When the neutral point defect B<sub>i</sub> in V8 Zn1 [#139] (27-atom cell, Zn-rich) is calculated with r2SCAN, the defect formation enthalpy ΔH<sub>f</sub> is 0.93 eV.

We ran rVV10 on Ge1 S3 Sn1 [#14] and found that its average volume per atom is 25.2 Å³ per atom. In experiments on it, the volume is 24.47 Å³/atom (diffraction).

We ran PBEsol on a neutral H interstitial in UV2O6 [P-31m] (27-atom cell, from the pure elements) and found that its defect formation enthalpy ΔH<sub>f</sub> is 0.14 eV.

When a sheet of AgCoCl3 is calculated with PBEsol, the largest atomic spin magnetic moment is 2.363 μB.

We ran PET-OMAD-S (machine-learned potential) on Pd7 Ti1 (100) [#139] (3.9 Å film) and found that its surface formation energy is 1.84 J m-2.

We ran r2SCAN on Fe2 Ni3 Pd1 Pt2 [#12] and found that its average volume per atom is 12.9 Å³ per atom.

We ran PBEsol on the point defect Ta<sub>Fe</sub> in bcc Fe (12.5% Ta) and found that its N(E) within ~0.4 eV of E<sub>F</sub> is 0.744 states/eV per atom, its spin polarisation near the Fermi level is 10.28 %, its total spin magnetic moment of the cell is 14.02 μB and its largest atomic spin magnetic moment is 2.386 μB.

When the point defect Bi<sub>Sb</sub> (next to 6 Te) in Ge1 S1 Sb4 Te6 [#164] (1 in 12) is calculated with BLYP (remark: doubtful: it includes the strain energy of another functional's geometry), the substitution energy is -0.27 eV.